{"formula": "SrN2O6", "sg": "No. 205", "measured": "a = 7.81 Å (pyrite-like)", "xc": "r2SCANh", "lattice constant a [Å]": 7.758}
{"formula": "Be2SiO4", "sg": "No. 148", "measured": "band gap 8.5 eV (single crystal, 300 K, estimate from VUV reflection and luminescence excitation spectra)", "xc": "r2SCAN meta-GGA", "computed least direct gap [eV]": 6.77}
{"formula": "tolbachite (CuCl2)", "sg": "No. 12", "measured": "a = 6.799, b = 3.294, c = 6.772 Å (monoclinic layered, 2.55 K, neutron powder diffraction, on the paper's own axes)", "xc": "r2SCANh", "lattice constant a [Å]": 6.947, "lattice constant b [Å]": 3.298, "lattice constant c [Å]": 6.834, "cell angle β [degrees]": 118.73}
{"formula": "B20 FeGe", "sg": "P213", "measured": "ordered moment 1 μB (for Fe)", "xc": "OFR2", "spin moment of Fe [μB]": 1.17}
{"formula": "intermetallic TiFe", "sg": "No. 221", "measured": "a = 2.978 Å (bcc, 298 K)", "xc": "BLYP", "lattice constant a [Å]": 2.985}
{"formula": "GdNO5H2", "sg": "No. 4", "xc": "optB88-vdW", "remark": "in its own antiferromagnetic order", "net magnetic moment [μB per atom]": 0.00}
{"formula": "EuIG (Fe5Eu3O12)", "xc": "PBE+U", "spin moment of Eu [μB]": 6.02, "spin moment of Fe [μB]": 3.84}
{"formula": "intermetallic NbMn2", "sg": "No. 194", "xc": "revPBE+D3", "volume [Å³ per atom]": 12.8}
{"formula": "cubic LuH2", "measured": "volume 10.62 Å³/atom (diffraction)", "xc": "optB86b-vdW", "volume [Å³ per atom]": 10.3}
{"formula": "Ca4PrO10B3", "sg": "No. 8", "xc": "GGA-PBEsol", "remark": "of the electrons alone, at long wavelengths", "refractive index": 1.81, "birefringence": 0.0384}
{"formula": "K2Si4O9", "sg": "P63/m", "measured": "volume 12.00 Å³/atom (diffraction)", "xc": "HSE06+D3", "volume [Å³ per atom]": 11.8}
{"formula": "α-BiB3O6", "sg": "C2", "measured": "static permittivity 13.8 (α, single crystal, 298 K, eps33 component, constant stress, impedance method)", "xc": "revPBE+D3", "static dielectric constant": 9.6}
{"formula": "Ba2ZrS4", "sg": "I4/mmm", "xc": "HSE06+D3", "formation energy [eV per atom]": -2.22}
{"formula": "PbCl2-type SnCl2", "measured": "formation enthalpy -325.1 kJ/mol (298 K, tabulated standard enthalpy of formation)", "xc": "vdW-DF3-opt2", "formation energy [eV per atom]": -1.22}
{"formula": "α-LiIO3", "xc": "r2SCAN meta-GGA", "cohesive energy [eV per atom]": 3.27}
{"formula": "hexagonal WC", "sg": "No. 187", "measured": "C33 972 GPa (single crystal), C44 328 GPa (single crystal)", "xc": "GGA-PBE", "elastic constant C33 [GPa]": 945, "elastic constant C44 [GPa]": 300, "elastic constant C66 [GPa]": 234}